First-principles data

## ZnSnBi₂ [I4̄2d]
PET-OMat-S (machine-learned potential) results
C44: 20.94 GPa
polycrystalline Poisson's ratio ν (Hill average): 0.317
longitudinal wave speed cL in a polycrystal: 2.801 km/s
polycrystalline shear wave velocity: 1.451 km/s
Debye temperature ΘD from the average sound velocity: 146.0 K

## WNiPt₃ [Cm]
DFT (PBEsol) results
E_f: -0.28 eV per atom

## ZrSiC2 [P3m1]
HSE06 hybrid DFT results
remark: doubtful
conduction-band effective mass: 0.25 mₑ

## hexagonal La₂O₃ [P3̄m1], +1.2% shear deformation between [0001] and [112̄0]
PET-MAD-S 1.6+D3(BJ) (machine-learned potential) results
average κL at 300 K: 3.695 W/m·K
lattice thermal conductivity perpendicular to the c axis at 300 K: 3.952 W/m·K
lattice thermal conductivity κL along c at 300 K: 3.183 W/m·K
lattice thermal conductivity (κxx + κyy + κzz)/3 at 300 K with one isotope per element: 3.697 W/m·K

## TeO₂ [C2]
SevenNet-0 (machine-learned potential) results
cell volume per atom: 16.2 Å^3/atom
expt.: TeO2 (P41212): volume 14.66 Å³/atom (diffraction)

## AlS [R-3m]
r2SCANh results
calculated direct band gap: 3.381 eV

## brownmillerite-type Sr₂In₂O₅, -2.4% isotropic strain within the (100) plane
DFT (PBEsol) results
frequency of the lowest Γ-point optical mode (negative values denote imaginary frequencies): 31.05 cm^-1

## SnGeO4 [I-4m2]
DFT (PBEsol) results
cell volume per atom: 12.2 Å^3/atom

## ZnPbO₃ [R3̄]
r2SCAN+rVV10 results
cell volume per atom: 12.1 Å^3/atom

## HfNH [F4̄3m]
r2SCAN meta-GGA results
calculated band gap Eg: 2.44 eV

## InGa₄P₅ [R3m]
MACE-MPA-0 (machine-learned potential) results
cell volume per atom: 22.0 Å^3/atom

## Pb4SSe3 [P4/mmm]
PET-OMat-S (machine-learned potential) results
remark: without LO-TO splitting
highest Γ-point phonon frequency: 170 cm^-1